- Hf2GaSb3 in P-4m2, (001) surface: r2SCAN surface energy 0.83 J/m²
- YSI in Pmmn: rev-vdW-DF2 magnetization M 0.00 μB per atom
- Mn4 O8 Pb1 in C2/m, #12: r2SCAN+U, harmonic r2SCAN+U frequency of the lowest zone-center optical mode (imaginary reported as negative) -180 cm-1, r2SCAN+U wavenumber of the highest optical mode at Γ excluding the non-analytical term 649 cm-1, lowest vibrational frequency among modes that double the unit cell (r2SCAN with Hubbard U, negative for an unstable mode) -107 cm-1, largest imaginary phonon frequency (r2SCAN+U, reported as negative, 0 if none) -180 cm-1, upper limit of the r²SCAN+U phonon spectrum 649 cm-1
- alpha-titanium silicon carbide: r2SCAN r2SCAN London penetration depth λ_L in the clean limit, including any SOC correction 54 nm, r2SCAN superconducting coherence length in the clean limit, including any spin-orbit correction 1969 nm, λ × mean-squared phonon energy from r2SCAN (SOC correction included, if any) 604 meV², ω_log 29.8 meV
- CuInSeS in I212121, (012) surface: r2SCAN surface energy 0.50 J/m²
- C3 Ga1 V4 in P63/mmc, #194: r2SCAN root mean square Fermi velocity 2.67 10⁵ m/s, plasma frequency for light polarized along a 2.99 eV, ω_p,b 2.99 eV, ω_p,c 1.40 eV
- ordered In1.5Al0.5Cl3(130) surface in Cmc21, #36: r2SCAN+rVV10 surface energy 0.17 J/m²
- ordered Mg0.5Zn0.5S in P-4m2, #115: strained cells' levels (r2SCAN, without spin-orbit coupling) deformation potential constant for holes 1.9 eV
- Al4CON2 in I-42m: HSE06 theoretical E_g 3.02 eV
- Ba1 Bi1 Pt1 in P-6m2, #187: r2SCAN bulk elastic modulus 54 GPa
- elpasolite K2NaScF6 in Fm-3m, #225: r2SCAN enthalpy of formation -3.59 eV per atom
- Tb2Sn2O7 (terbium stannate) in Fd-3m, #227: r2SCAN (remark: 4f moments left out) magnetization M 0.00 μB per atom; vs observed: net moment 0.4 μB/atom (the net moment of a non-collinear order, at 0.1 K, by neutron diffraction, on a powder)
- black zinc diphosphide: r2SCAN lattice thermal conductivity κ_a at room temperature from r2SCAN BTE calculations 17.90 W/(m·K), lattice thermal conductivity along the b axis at room temperature (BTE, r2SCAN) 17.19 W/(m·K), c-axis κ_lat at room temperature from first-principles Boltzmann transport (r²SCAN) 20.43 W/(m·K), r2SCAN BTE mean free path Λ_50 at 50% thermal conductivity accumulation at room temperature 359.4 nm, average lattice thermal conductivity κ_L at room temperature without isotope scattering (Boltzmann transport equation, r2SCAN) 19.00 W/(m·K), τ_4ph⁻¹/τ_tot⁻¹ for heat-carrying modes (r2SCAN-BTE, T = 300 K) 5.0 %; vs observed: ZnP2 (P41212): thermal conductivity 14 W/(m K) (single crystal, 300 K)
- Sc2Si2O7 (scandium disilicate) in P21/m, #11: HSE06 theoretical minimum direct band gap 6.60 eV
- ordered CuGaTe1.5Se0.5 in C2, #5: HSE06 magnetization M 0.00 μB per atom
- sulvanite copper niobium sulfide: a fit to the RPA's screening (on r2SCAN's bands) screening parameter μ 1.28 Å⁻¹
- Ti4CN3 in R-3m: r2SCAN enthalpy of formation -1.72 eV per atom
- Al17O21N3 in P1: HSE06 theoretical minimum direct band gap 5.93 eV, ρ 3.72 g/cm3, ΔE vs. competing phases 50 meV atom⁻¹
- Ag4 Mg5 Pd6 Si16(210) surface in F-43m, #216: r2SCAN work function Φ 4.44 eV
- boron subarsenide (B6As): r2SCAN high-frequency dielectric constant ε_∞ (r2SCAN) 7.40
- CdAlBiTe in Pca21: HSE06 theoretical minimum direct band gap 0.83 eV
- pseudobrookite-type aluminum titanate: HSE06 b-axis lattice thermal conductivity at room temperature (HSE06, phonon BTE) 12.59 W/(m·K), lattice thermal conductivity along the c axis at room temperature (BTE, HSE06) 11.34 W/(m·K), mean free path above which phonons carry half of the heat at room temperature (Boltzmann transport, HSE06) 99.4 nm, κ_L,avg (300 K, isotopically pure, BTE, HSE06) 11.46 W/(m·K), relative contribution of four-phonon processes to the scattering of heat-carrying modes at room temperature, from the Boltzmann transport equation with HSE06 10.0 %, largest eigenvalue of the κ_l tensor at room temperature (HSE06 + BTE) 12.59 W/(m·K); vs observed: thermal conductivity 2 W/(m K)
- zincospiroffite (Zn2Te3O8): r2SCAN+rVV10 theoretical E_g 3.72 eV; vs observed: band gap 3.75 eV (single crystal, optical absorption)
- Ni1 O4 Ta1 in I41md, #109: r2SCAN+DMFT at 600 K with no U on the anions, paramagnetic, from the conductivity under 0.5 eV (remark: as a metal, which may be false) ħω_p (DMFT, σ(ω) integrated from 0 to 0.5 eV) 0.94 eV